Calculated properties

Crystal  Space group  Case  Theory  Remark  Result  experiment
B2 NiAl  Pm-3m  (110) surface, 10.2 Å film  GGA-PBE  -  N(E) within ~0.2 eV of E$_{F}$ 0.510 states/eV per atom  -
TiAu3  I4/mmm  (100) surface, 8.5 Å film  GGA-PBEsol  -  N(E) within ~0.2 eV of E$_{F}$ 0.724 states/eV per atom; spin polarisation of the electronic states near the Fermi level 20.34 %; largest atomic spin magnetic moment 0.439 μB  -
(11$\bar{2}$0)-oriented rhombohedral CaCu$_{2}$ZrSn$_{2}$ surface  #160  4.5 Å thick film  GGA-PBE  -  ionization energy 3.65 eV  -
trigonal HfZrTiN$_{3}$  #156  neutral hafnium vacancy, 24-atom simulation cell  r²SCAN  -  N(E) within ~0.4 eV of E$_{F}$ 0.312 states/eV per atom  -
monoclinic GaAlSe$_{3}$  #8  -  GGA-PBEsol  -  formation energy -0.62 eV atom⁻¹  -
β-InSe  #194  two-dimensional (2D) nanosheet, layer count 1  DFT-LDA  -  cleavage energy 0.16 J/m^2  -
monoclinic Ge$_{2}$BiSb$_{3}$Te$_{8}$  #8  -  rev-vdW-DF2  -  formation energy -0.12 eV atom⁻¹  -
monoclinic Sc$_{3}$InN$_{4}$  #12  neutral nitrogen vacancy (next to 6 Sc), vs. pure elements, 32 atoms/cell  SevenNet-l3i5 (machine-learned potential)  -  energy of formation 3.76 eV  -
rhombohedral YBiI$_{6}$  #146  two-dimensional (2D) nanosheet, layer count 1  GLLB-SC  -  theoretical minimum direct band gap 4.923 eV  -
monoclinic In$_{3}$NP$_{2}$  #6  -  MACE-MPA-0 (machine-learned potential)  -  average volume per atom 22.4 A^3/atom  -
GeSi3  Pmn21  (100) surface, 3.9 Å film, hydrogen-capped  GGA-PBEsol  -  EA 2.99 eV  -
beta-Ge$_{3}$N$_{4}$  -  neutral germanium vacancy, Ge-rich limit, 28-atom supercell  MACE-MPA-0 (machine-learned potential)  -  energy of formation 8.64 eV  -
hexagonal Mg$_{2}$Pd$_{3}$O$_{8}$  #186  -  MACE-MPA-0 (machine-learned potential)  -  formation energy -1.24 eV atom⁻¹  -
Hg2As3I  C2/c  (001) surface, 16.6 Å film  MS2  doubtful: it includes the strain energy of another functional's geometry  specific surface energy 0.55 J/m^2  -
(001)-oriented orthorhombic W$_{2}$MoSi$_{6}$ surface  #21  13.3 Å thick film  r2SCAN+rVV10  -  E$_{vac}$ − E$_{F}$ 4.27 eV  -
Ruddlesden–Popper Cs2CdCl4  I4/mmm  (100) surface, 8.1 Å film  HSE  -  theoretical minimum direct band gap 4.775 eV  -
SnSiO4  Pmn21  (100) surface, 5.9 Å film  GGA-PBE  -  EA 6.23 eV  -
Pt2TeSSe2  -  sheet  RPBE  doubtful  EA 3.93 eV  -
monoclinic Ge$_{6}$Si  #12  neutral silicon vacancy, Si-rich limit, 56-atom supercell  PET-OMat-S (machine-learned potential)  -  energy of formation 2.16 eV  -
CuCd2ScS4  I-42m  -  SCAN  -  theoretical E$_{gap}$ 1.74 eV  -
GaTe  -  neutral tellurium on the gallium site (site 3 of 3) in a sheet, 36-atom simulation cell  HSE03  doubtful  ionization energy 5.07 eV  -
tetragonal Ag$_{2}$CdNI  #123  -  GGA-PBE  -  average volume per atom 20.4 A^3/atom  -
tetragonal Y$_{3}$Au$_{2}$  #127  -  GGA-PBEsol  -  average volume per atom 24.3 A^3/atom  volume = 25.38 Å³/atom (293 K, diffraction)
tetragonal Li$_{4}$CuAg$_{3}$S$_{4}$  #121  -  GGA-PBEsol  -  formation energy -0.69 eV atom⁻¹  -
(100)-oriented cubic GeTe surface  #225  6.0 Å thick film  GGA-PBEsol  doubtful: the cells may differ in a second way, such as a distortion that only some of them made, so their differences needn't come from the stated change  EA 3.47 eV  GeTe (R3m): electron affinity = 4.2 eV (2e+20 carriers per cm³, from Al-Al2O3-GeTe junction, tunnelling)
(001)-oriented diamond cubic Si surface  -  17.8 Å thick hydrogen-passivated film  HSEsol  -  theoretical minimum direct band gap 1.482 eV  bulk Si (diamond, Fd-3m): smallest direct gap = 3.4 eV (approximate)
trigonal WMoS$_{3}$Se  #156  bismuth substituting for tungsten, site fraction 1/4  PBE+D3(BJ)  -  substitution energy 5.76 eV  -
triclinic Ge$_{2}$SnSiO$_{8}$  #1  -  GGA-PBE  -  mass density 3.526 g/cm^3; average distance from each atom to its closest neighbor 1.729 angstrom; unit-cell parameter a 5.117 angstrom; lattice parameter b 5.169 angstrom; cell parameter along the c axis 7.479 angstrom; average nearest-neighbor distance around Si (CN = 4) 1.639 angstrom  -
Ti3AlC  R-3m  B substituting for C, 1 in 7  r²SCAN  -  unit-cell parameter a 5.911 angstrom; cell parameter along the c axis 7.236 angstrom; average nearest-neighbor distance at the 6-coordinate dopant site 2.123 angstrom; ΔV/V (per-atom volumes) 0.880 %  -
4H-PbI$_{2}$  -  copper substituting for lead, site fraction 1/8  PBE+D3(BJ)  -  unit-cell parameter a 4.502 angstrom; cell parameter along the c axis 13.90 angstrom; average nearest-neighbor distance at the 6-coordinate dopant site 2.928 angstrom; ΔV/V (per-atom volumes) -3.082 %  -
hexagonal TaMoSe$_{4}$  #187  niobium substituting for tantalum, site fraction 1/4  rev-vdW-DF2  -  substitution energy -0.21 eV  -
trigonal Ge$_{2}$Ga$_{2}$Te$_{5}$  #164  -  rVV10  -  unit-cell parameter a 4.198 angstrom; cell parameter along the c axis 16.84 angstrom; mass density 5.961 g/cm^3; average distance from each atom to its closest neighbor 2.884 angstrom; average nearest-neighbor distance around Ga (CN = 3) 2.785 angstrom  -